Calculations on CoSn [P6₃/mmc] with r²SCAN (remark: the magnetic order is undecided) yield a net magnetization of 0.00 μB/atom.

With HSE06, we obtain for CaZr₂O₅ [Cmcm] a net magnetization of 0.00 μB/atom.

With r²SCAN, we obtain for PrHg3Te [Cmcm] (remark: 4f moments left out) a net magnetization of 0.00 μB/atom.

With HSE06, we obtain for K₄Mg₃ZnP₄ [P-42m] a net magnetization of 0.00 μB/atom.

With HSE06, we obtain for CdSiSb₂ [I-42d] a net magnetization of 0.00 μB/atom.

Calculations on hexagonal FeGe [P6/mmm] with r²SCAN (remark: the magnetic order is undecided) yield a net magnetization of 0.00 μB/atom. In experiments on FeGe (cubic B20, P213), the saturation moment per atom is 0.5 μB.

Calculations on ScZr3C3Br2 [P2/m] with r²SCAN yield a net magnetization of 0.00 μB/atom.

Calculations on RbTi₄TaO₂N₄ [P6₃/mmc] with r2SCAN+rVV10 yield a net magnetization of 0.00 μB/atom.